Calculations on cubic SrNbO₃ with DFT (PBE) yield an average volume per atom of 13 Å³ per atom. Experiment gives SrNbO3 (Pnma) a volume of 13.07 Å³/atom (diffraction).
With MACE-MPA-0 (machine-learned potential), we obtain for CuAu-ordered In₀.₅Ga₀.₅Sb an average volume per atom of 33 Å³ per atom.
Calculations on LaAl2C (P6222) with MACE-MPA-0 (machine-learned potential) yield an average volume per atom of 17 Å³ per atom.
With DFT (PBEsol), we obtain for Al₃Ta₃N₈ (Pm) (+1.5% biaxial strain in the (001) plane) an average volume per atom of 13 Å³ per atom.
With DFT (PBEsol), we obtain for AgCu₂Sn (R3̄m) (at 4.5 GPa) an average volume per atom of 15 Å³ per atom.
With vdW-DF-cx, we obtain for CrMoN2 (Pmm2) (-1.5% biaxial strain in the (001) plane) an average volume per atom of 9 Å³ per atom.
Calculations on ordered Zr₀.₅Ti₀.₅Se₂ (P4̄m2) with MACE-MPA-0 (machine-learned potential) yield an average volume per atom of 23 Å³ per atom. Experiment gives Zr0.5Ti0.5Se2 (P2/m) a volume of 23.13 Å³/atom (diffraction).
With DFT (PBEsol), we obtain for In₃PAsSb (Cm) an average volume per atom of 30 Å³ per atom.
With PBEsol+SOC, we obtain for tungsten dinitride (P6₃/mmc) an average volume per atom of 9 Å³ per atom. Experiment gives WN2 (R-3m) a volume of 13.18 Å³/atom (diffraction).
Calculations on PbBiInTe4 (I-4m2) with PET-MAD-S 1.6 (machine-learned potential) yield an average volume per atom of 36 Å³ per atom.
Calculations on Sr2SeSO2 (Pm) with DFT (PBEsol) (remark: doubtful: the cells may differ in a second way, such as a distortion that only some of them made, so their differences needn't come from the stated change) yield an average volume per atom of 21 Å³ per atom.
Calculations on Co2Ni2Al3 (R-3m) (+1.2% biaxial strain in the (0001) plane) with PET-OMat-S (machine-learned potential) yield an average volume per atom of 13 Å³ per atom.
With MACE-MPA-0 (machine-learned potential), we obtain for TiMo₃N₄ (P6̄m2) (-1.6% uniaxial strain along [11-20]) an average volume per atom of 10 Å³ per atom.
With PET-OMat-S (machine-learned potential), we obtain for CaCo4O8 (R-3m) an average volume per atom of 12 Å³ per atom.
Calculations on CaCuH3 (Pm-3m) with DFT (r2SCAN) yield an average volume per atom of 9 Å³ per atom.
With DFT (LDA), we obtain for ordered Sn₀.₅Ge₀.₅O (P4/nmm) (+0.8% biaxial strain in the (001) plane) an average volume per atom of 15 Å³ per atom.
Calculations on K4ZnBiAs (R3m) (+0.5% biaxial strain in the (10-10) plane) with PET-OMAD-S (machine-learned potential) yield an average volume per atom of 40 Å³ per atom.
Calculations on Ge₂VSbTe₅ (P3m1) (+0.8% biaxial strain in the (0001) plane) with rev-vdW-DF2 yield an average volume per atom of 28 Å³ per atom.
With DFT (PBE), we obtain for TiMn5Sn2 (Amm2) (remark: doubtful) an average volume per atom of 15 Å³ per atom.
Calculations on Ba3SrH6N2Se12 (P-6) (at 4 GPa) with DFT (r2SCAN) yield an average volume per atom of 21 Å³ per atom.
Calculations on Pb₄SnSe₅ (I4/mmm) (-1.2% biaxial strain in the (001) plane) with GFN1-xTB (tight binding) yield an average volume per atom of 25 Å³ per atom.
With DFT (PBE), we obtain for ordered LuSc₀.₅In₀.₅N₂ (R3m) an average volume per atom of 13 Å³ per atom.
Calculations on 24R-carborundum with DFT (LDA) yield an average volume per atom of 10 Å³ per atom. In experiments on it, the volume is 10.37 Å³/atom (24-layer polytype, diffraction).
Calculations on AuIn₃ (C2/m) with PET-MAD-S 1.6 (machine-learned potential) (remark: doubtful: it relaxed to a cell whose proportions differ from the given one's by over 8%) yield an average volume per atom of 25 Å³ per atom.